Crystal; Symmetry; System; Functional; Remark; Result; observed
Al3Co; Pm-3m; -; optB88-vdW; -; "density of states N(E) averaged over approximately E_F ± 0.4 eV 0.418 states/eV per atom; VRH shear modulus G 59.17 GPa; VRH-averaged elastic modulus E 153.2 GPa; ω_max(Γ) of the simulation cell 386.6 cm⁻¹; mixing energy relative to Al and Co in the Fm-3m structure -225.4 meV per atom; Poisson's ratio (Voigt–Reuss–Hill average) 0.295"; -
NaSn2As2; R-3m; lead substitutional on arsenic (PbAs), substitution level 1/14; DFT (PBE); -; energy of substitution 0.94 eV; -
In2GaP3; Imm2; -; PW91; -; computed lowest direct bandgap 1.046 eV; -
white tin (Sn); -; (110) slab, thickness t = 4.1 Å; DFT (PBEsol); -; surface energy γ 0.56 J/m²; Sn (I41/amd): mean surface energy = 0.68 J/m² (solid at melting point)
ordered TiSi0.5Ge0.5; C2/m; -; PET-MAD-S 1.6 (machine-learned potential); -; compression modulus 124 GPa; -
TiPbS2Se2; P3m1; vanadium substitutional on lead, substitution level 1/4; DFT-LDA; -; density of states N(E) averaged over approximately E_F ± 0.4 eV 0.466 states/eV per atom; -
WGeSi; I4mm; (110) surface, 11.6 Å film; optB88-vdW; -; vacuum work function 4.62 eV; -
ScInO3(0001) surface; R-3; thickness t = 4.8 Å; DFT (r2SCAN); -; EA 2.95 eV; -
ordered CdS0.25Se0.5Te0.25; P3m1; indium substitutional on cadmium (InCd) (next to 1 S and 3 Se), substitution level 1/16; SevenNet-0 (machine-learned potential); -; energy of substitution 0.15 eV; -
orthorhombic NiGe(001) surface; -; thickness t = 8.6 Å; DFT-LDA; doubtful: it includes the strain energy of another functional's geometry; surface energy γ 1.78 J/m²; -
ordered Sn0.5Ge0.25Si0.25(11-20) surface; R3m; 8.6 Å film with H-terminated surfaces; DFT (PBEsol); -; E_surf with the bulk solid and H2 molecules as reference states 0.367 J/m²; -
ZrTa2Nb3N6; Cm; neutral zirconium on the tantalum site (ZrTa) (site 1 of 2), pure-element reservoirs, 36-atom supercell; DFT (PBEsol); -; formation enthalpy -1.08 eV; -
GaBPAs; P3m1; neutral arsenic on the boron site (AsB), pure-element reservoirs, 36-atom supercell; PET-OMat-S (machine-learned potential); -; formation enthalpy 0.57 eV; -
ordered In0.5Ga0.5Se0.5Te0.5; -; neutral selenium on the tellurium site (SeTe) in a sheet, pure-element reservoirs, 36-atom supercell; SevenNet-l3i5 (machine-learned potential); -; formation enthalpy -0.39 eV; -
ordered Ge0.5Si0.5O2; Cmmm; neutral germanium on the silicon site (GeSi), pure-element reservoirs, 48-atom supercell; DFT (PBE); -; formation enthalpy 3.03 eV; -
ordered W0.5Mo0.5Se2; Pmma; sulfur substitutional on selenium (SSe) (next to 2 Mo and 1 W), substitution level 1/16; HSE06@PBE; -; "computed maximum gap around the Fermi energy 1.220 eV; computed energy gap between occupied and unoccupied states 1.220 eV"; W0.5Mo0.5Se2 (monolayer, P63/mmc): optical gap = 1.65 eV (monolayer, 12 K, photoluminescence)
MoTe2; P2_1/m; two-dimensional crystal, layer count 1; DFT-LDA; -; vacuum work function 4.69 eV; MoTe2 (1T' (monoclinic), P21/m): work function = 4.5 eV (film, UPS)
Fe2Si; I4/mmm; -; DFT (PBEsol); -; "density of states N(E) averaged over approximately E_F ± 0.4 eV 0.860 states/eV per atom; spin polarisation in the vicinity of the Fermi level 22.51 %; maximum site-projected spin moment 1.178 μ_B"; -
Al3PAsSb; P3m1; selenium substitutional on phosphorus (SeP), substitution level 1/4; DFT (PBE); doubtful; "net μ_spin per cell 0.332 μ_B; maximum site-projected spin moment 0.039 μ_B"; -
FeAl2O4; Fd-3m; Bi substituting for Fe, 1 in 4; PBE+U; -; "net μ_spin per cell 3.168 μ_B; maximum site-projected spin moment 3.709 μ_B"; -
β-ZrNCl; -; two-dimensional crystal, 2L; DFT-LDA; -; EA 4.92 eV; -
HfO2; -; thin film exposing the (100) face, with a thickness of about 7 Å; DFT (PBE); -; valence band maximum below the vacuum level 5.71 eV; -
Co3Pt5GeSi7; Pm; -; DFT (r2SCAN); -; "lattice parameter along the a axis 7.972 Å; b 3.502 Å; lattice parameter c 8.001 Å; conventional-cell β 95.95 degrees"; -
Sn4Ge3(001) surface; C2/m; thickness t = 18.5 Å; DFT-LDA; doubtful: it includes the strain energy of another functional's geometry; surface energy γ 0.50 J/m²; -